First-principles data

Y10PN in P2/m by r2SCAN (remark: without LO-TO splitting) → maximum zone-center phonon frequency (no LO-TO splitting) 389 cm⁻¹
CoAlSi in P2_1/m by r2SCAN (remark: without LO-TO splitting) → maximum zone-center phonon frequency (no LO-TO splitting) 460 cm⁻¹
K2MnCl4Br2 in I4/mmm, +1.2% biaxial strain in the (001) plane by r2SCAN (remark: without LO-TO splitting) → maximum zone-center phonon frequency (no LO-TO splitting) 347 cm⁻¹
Nb3Ru4Ir in I4/mmm by PBEsol (remark: without LO-TO splitting) → maximum zone-center phonon frequency (no LO-TO splitting) 249 cm⁻¹
Ba2SnPbO6 in C2/m, +1% uniaxial strain along [100] by MACE-MPA-0 (machine-learned potential) (remark: without LO-TO splitting) → maximum zone-center phonon frequency (no LO-TO splitting) 632 cm⁻¹
Li4CuNCl2 in Immm by PBEsol (remark: without LO-TO splitting) → maximum zone-center phonon frequency (no LO-TO splitting) 817 cm⁻¹
LiSO3F in C2/m, -1.5% biaxial strain in the (001) plane by rVV10 (remark: without LO-TO splitting) → maximum zone-center phonon frequency (no LO-TO splitting) 1265 cm⁻¹
zinc-blende GaN in F-43m by PBEsol (remark: without LO-TO splitting) → maximum zone-center phonon frequency (no LO-TO splitting) 534 cm⁻¹; vs observed: highest zone-centre phonon = 552 cm⁻¹
SnSb2Te4 in R-3m, -0.5% strain applied along the [1-100] axis by rVV10 (remark: without LO-TO splitting) → maximum zone-center phonon frequency (no LO-TO splitting) 154 cm⁻¹; vs observed: unstrained SnSb2Te4 (R-3m): highest zone-centre phonon = 160.9 cm⁻¹ (Raman scattering)
HfTiPtSe6 in P3m1 by r²SCAN+D3(BJ) (remark: without LO-TO splitting) → maximum zone-center phonon frequency (no LO-TO splitting) 287 cm⁻¹
SrCa2NAs in P4/mmm by HSE06 (remark: without LO-TO splitting) → maximum zone-center phonon frequency (no LO-TO splitting) 344 cm⁻¹
Sb2Se2Te in R-3m by LDA (remark: without LO-TO splitting) → maximum zone-center phonon frequency (no LO-TO splitting) 191 cm⁻¹
AgLiHgSiS4 in I-4 by Hartree-Fock+SOC (remark: without LO-TO splitting) → maximum zone-center phonon frequency (no LO-TO splitting) 540 cm⁻¹
ZrOHI in R-3m, under an applied pressure of 4 GPa by r²SCAN+D3(BJ) (remark: without LO-TO splitting) → maximum zone-center phonon frequency (no LO-TO splitting) 1310 cm⁻¹
IrPTe in Pmn2_1 by r2SCAN (remark: without LO-TO splitting) → maximum zone-center phonon frequency (no LO-TO splitting) 408 cm⁻¹
BaIrRhO6 in P312, +1% uniaxial strain along [0001] by SevenNet-0 (machine-learned potential) (remark: without LO-TO splitting) → maximum zone-center phonon frequency (no LO-TO splitting) 590 cm⁻¹